First-principles data

crystal, symmetry, case, functional, remark, result, observed
HfVO4, P21212, -, LAK, -, net magnetization 0.17 μB/atom, -
Sr2RbCsCl6, "Amm2, No. 38", under biaxial strain of +1% in the (001) plane, r2SCAN+rVV10, -, theoretical minimum direct energy gap 5.864 eV, -
Cd2Al, "I4/mmm, No. 139", -, AM05, -, D(E) averaged from about 0.2 eV below to about 0.2 eV above EF 0.347 states/eV per atom; mean Fermi speed 12.47 10⁵ m/s, -
Al3GaO6, "R32, No. 155", "R32-ordered, unlike-pair fraction 38%", PBE+D3, doubtful: it includes the strain energy of another functional's geometry, configurational energy (R3 ordering taken as zero) 2.326 meV/atom, -
MoRu, P4/mmm, -, DFT (PBEsol), -, elastic tensor component C13 244.2 GPa; elastic tensor component C33 437.2 GPa; elastic tensor component C44 162.6 GPa; Poisson's ratio (Hill) 0.309; longitudinal wave velocity of the polycrystalline aggregate 6.518 km/s; vt (polycrystal) 3.426 km/s, -
Ga2PSb, "R3m, No. 160", under biaxial strain of -0.5% in the (0001) plane, SevenNet-0 (machine-learned potential), -, mean atomic volume 24.7 Å3/atom, -
Si5C3Ge2, "P3m1, No. 156", -, SevenNet-l3i5 (machine-learned potential), -, elastic tensor component C44 7.16 GPa; Poisson's ratio (Hill) 0.384, -
In2KCSb, "P4mm, No. 99", -, DFT (PBE), doubtful, D(E) averaged from about 0.2 eV below to about 0.2 eV above EF 0.319 states/eV per atom, -
TiVO4, I-4m2, -, LAK, -, D(E) averaged from about 0.2 eV below to about 0.2 eV above EF 0.523 states/eV per atom; degree of spin polarisation around EF 99.99 %; largest on-site spin moment 1.042 μ_B, -
Ni2Ba2OS2F2, "I4/mmm, No. 139", -, PET-OMat-S (machine-learned potential), -, elastic tensor component C44 37.42 GPa, -
SiGe5P8, "Pm, No. 6", -, DFT (PBEsol), -, mean atomic volume 22.2 Å3/atom, -
Pb3ZnO4, "P4mm, No. 99", -0.5% [100] uniaxial strain, r2SCAN+rVV10, -, electron effective mass m* 0.46 m_0, -
AlInCu2O4, "P2/m, No. 10", -, HSE06 hybrid DFT, -, theoretical minimum direct energy gap 2.669 eV, -
2H-SiGe, -, under biaxial strain of +0.8% in the (10-10) plane, DFT (PBEsol), without LO-TO splitting, highest Γ-point phonon frequency 404 cm⁻¹, "Si0.5Ge0.5 (diamond-type random alloy, Fd-3m): highest zone-centre phonon = 490 cm⁻¹ (film, 300 K, Raman scattering)"
W3Hf5Si6Ge2, Pmm2, -2.4% uniaxial strain along [010], DFT (PBEsol), -, longest Ge bond length in the first coordination shell 3.257 Å; strain averaged over the two transverse directions 1.301 %, -
ZrSe2, P-3m1, -, rev-vdW-DF2, -, theoretical energy gap 0.23 eV, band gap = 1.2 eV (1T)
Zr2LaKO6, "P4/mmm, No. 123", -, MACE-MPA-0 (machine-learned potential), -, bulk modulus B0 164 GPa, -
SnHfS2Se2, "Pm, No. 6", under biaxial strain of +0.8% in the (100) plane, HSEsol, -, theoretical energy gap 0.00 eV, -
Al2Ru, "I4/mmm, No. 139", -0.5% [100] uniaxial strain, DFT (PBE), -, strain-induced change in total energy 0.292 meV/atom; stress along the uniaxial loading direction (positive for tension) -1.174 GPa, -
magnesium cobaltite, "Pmmn, No. 59", "-3.6% biaxial strain parallel to (100), zero out-of-plane strain", DFT (PBE), -, theoretical minimum direct energy gap 0.657 eV, -
AlGa3P4, "Cm, No. 8", under biaxial strain of +1% in the (010) plane, SevenNet-0 (machine-learned potential), -, mean atomic volume 21.1 Å3/atom, -
Sr2HfSnO6, Fm-3m, at 2 GPa, MACE-MPA-0 (machine-learned potential), -, mean atomic volume 13.8 Å3/atom, -
TaNbN2, P3m1, -, r2SCAN meta-GGA, -, DOS at the Fermi level 0.235 states/eV per atom; mean Fermi speed 3.229 10⁵ m/s, -
Nb2TaCN2, "P-6m2, No. 187", -, MACE-MPA-0 (machine-learned potential), -, wavenumber of the lowest-lying optical phonon at the Brillouin zone centre (negative if imaginary) 96.27 cm⁻¹, -
zincblende magnesium selenide, -, -, GW (G0W0@PBEsol), -, theoretical minimum direct energy gap 4.054 eV, band gap = 4.0 eV (zincblende)
Cd4SSe3, Cm, -, DFT (PBE), -, theoretical minimum direct energy gap 0.746 eV, -
ZnCdMg2O4, "P3m1, No. 156", "P3m1-ordered, unlike-pair fraction 10%", HSE06@PBE, -, theoretical energy gap 2.26 eV, -
CuNiHf2, "Amm2, No. 38", -, DFT (PBE), -, D(E) averaged from about 0.2 eV below to about 0.2 eV above EF 0.975 states/eV per atom; mean Fermi speed 2.193 10⁵ m/s, -
In3Ga2AlAs6, Cm, -, DFT-LDA, -, mean atomic volume 24.8 Å3/atom, -
silica, "P3121, No. 152", pressure: 9 GPa, BKS (force field), -, enthalpy referenced to the rutile-type (P4₂/mnm) polymorph 283.9 meV/atom, -
W2S3Se, "P3m1, No. 156", under biaxial strain of +1% in the (0001) plane, PBE+D3(BJ), -, mean atomic volume 18.3 Å3/atom, -
NiFeCl4, "C2/m, No. 12", +0.8% [010] uniaxial strain, rev-vdW-DF2, -, largest on-site spin moment 3.545 μ_B; strain-induced change in total energy 0.175 meV/atom; stress along the uniaxial loading direction (positive for tension) 0.558 GPa, -